TaNbFe4 (space group P-3m1, trigonal) / MACE-MPA-0 (machine-learned potential) / lowest zone-center optical phonon frequency (negative if imaginary) 71.32 cm^-1
Ta3Ru2CN4 (space group P3m1, trigonal) / BEEF-vdW / volume per atom 10.9 A^3/atom
Cu2CdSnTe4 (space group I-42m, tetragonal), +3% [110] uniaxial strain / mBJ / computed band gap 0.20 eV
Ti2Fe3Al (space group P4/mmm, tetragonal) / EAM (force field) / volume per atom 14.0 A^3/atom
As2OS2 (space group P4/nmm, tetragonal) / HSE06+D3(BJ) / ΔEf -0.32 eV atom⁻¹
TaPt2S4Te2 (space group C2/m) / PBEsol (remark: doubtful: a missing or small moment may come from starting with too little spin, or none) / electronic density of states near the Fermi level (within about 0.2 eV) 0.593 states/eV per atom
KBaAgHfS4 (space group P-42c, tetragonal) / LAK / effective mass of electrons 1.10 mₑ
YAgGa (space group C2/m, monoclinic) / r²SCAN / ΔEf -0.56 eV atom⁻¹
CoPd4In3 (space group P2/m), +1.6% biaxial strain in the (001) plane / HSE06 / electronic density of states near the Fermi level (within about 0.4 eV) 0.266 states/eV per atom / maximum site-projected spin moment 1.985 μ_B
La2Rh2PdSn3 (space group Amm2, orthorhombic) / PBEsol / electronic density of states near the Fermi level (within about 0.2 eV) 0.635 states/eV per atom
C6Al2Cl10N2S4 (space group P-1, triclinic), 0.5 GPa / MACE-MPA-0+D3(BJ) (machine-learned potential) (remark: doubtful: it relaxed to a cell whose proportions differ from the given one's by over 8%) / volume per atom 21.7 A^3/atom; vs measured: C6Al2Cl10N2S4 (P-1) at ambient pressure: volume = 22.63 Å³/atom (293 K, diffraction)
MgS (space group P3m1) / HSE06 / computed band gap 4.53 eV
Sr3WS6 (space group C2/m, monoclinic) / CAM-B3LYP / computed direct band gap 3.701 eV / median energy of optical transitions 7.200 eV
CaPt2ZnGa (space group P4/nmm, tetragonal) / r2SCAN-L / electronic density of states near the Fermi level (within about 0.2 eV) 0.363 states/eV per atom
Cu2CdSnSeS3 (space group P1, triclinic) / LDA (remark: doubtful: it includes the strain energy of another functional's geometry) / ΔEf -0.42 eV atom⁻¹
CaNiSi3 (space group Cmmm) / r²SCAN / electronic density of states near the Fermi level (within about 0.2 eV) 0.297 states/eV per atom